First-principles data

naphthalene (C10H8) (at a pressure of 0.5 GPa) was studied in HSE06+D3, where its average electron effective mass equals 3.28 m₀.
RuPtPdCu (F-43m) was studied in r2SCAN+rVV10, where its formation energy equals 0.18 eV atom⁻¹.
Sn2AuNi9 (P4/mmm) was studied in PBEsol, where its formation energy equals -0.11 eV atom⁻¹.
Within EAM (force field), FeNi (R-3m) is found to have a cell volume per atom of 11.2 Å³/atom. Experimentally, FeNi (P4/mmm) has a volume of 11.49 Å³/atom (diffraction).
Ta3Si5Ge (C2) was studied in r²SCAN, where its formation energy equals -0.40 eV atom⁻¹.
Co7Ge3Si (P-6m2) was studied in SevenNet-l3i5 (machine-learned potential), where its elastic stiffness c44 equals 35.50 GPa, its VRH Poisson's ratio equals 0.381, its polycrystalline longitudinal sound velocity equals 5.238 km/s, its v_t (polycrystal) equals 2.300 km/s and its elastic Debye temperature θ_D equals 337.2 K.
GeH3Cl (Cmc2_1) (at a pressure of 4 GPa) was studied in LDA, where its lowest ω_opt(Γ) (< 0 if imaginary) equals 62.97 1/cm.
Pb5Pt2 (R-3m) was studied in PET-OMAD-S (machine-learned potential), where its cell volume per atom equals 26.6 Å³/atom.
Within r²SCAN, PbHgCu2Se2Te2 (C2) is found to have a formation energy of -0.21 eV atom⁻¹.
C4H10Br2CuN10 (P-1) (at a pressure of 8 GPa) was studied in r2SCAN+D3(BJ), where its unit-cell edge length a equals 4.730 Å, its lattice parameter b equals 5.924 Å, its length of lattice vector c equals 8.642 Å, its crystallographic density D_x equals 3.030 g cm⁻³, its ⟨d_NN⟩ equals 1.272 Å and its distance from hydrogen to the closest atom in its first coordination shell equals 1.021 Å. As measured, C4H10Br2CuN10 (P-1) has a = 5.222, b = 6.508, c = 9.117 Å (295 K, X-ray powder diffraction, on the paper's own axes).
Within r²SCAN, stannite-type ZnCu2GeSe4 is found to have a cell volume per atom of 21.8 Å³/atom. Measurements on it find a volume of 21.73 Å³/atom (diffraction).
MnLi2Cl4 (I-42m) (under biaxial strain of +1.6% in the (001) plane) was studied in LDA, where its largest local magnetic moment (spin contribution) equals 4.159 μ_B, its magnetocrystalline anisotropy energy (positive for an easy axis) equals -0.001 meV/atom, its magnetocrystalline anisotropy energy density (positive for an easy axis) equals -0.006 MJ/m³, its orbital moment m_orb of the most strongly magnetic element equals 0.007 μ_B, its E(ε) − E(0) equals 0.170 meV/atom and its half-trace of the in-plane stress tensor (compression negative) equals 0.178 GPa.
Within MACE-MPA-0 (machine-learned potential), ZnCo3Mn2 (P-3m1) is found to have a cell volume per atom of 11.8 Å³/atom.
Within MACE-MPA-0 (machine-learned potential), CdSr2O3 (C2/m) is found to have a formation energy of -2.29 eV atom⁻¹.
La2FeScSe6 (Fm-3m) was studied in PBEsol, where its cell volume per atom equals 22.8 Å³/atom.
Within r²SCAN, Ca2CrO3Br (P4/nmm) (remark: not the ground state) is found to have a directionally averaged hole effective mass (harmonic mean) of 2.972 m₀ and a largest local magnetic moment (spin contribution) of 2.414 μ_B.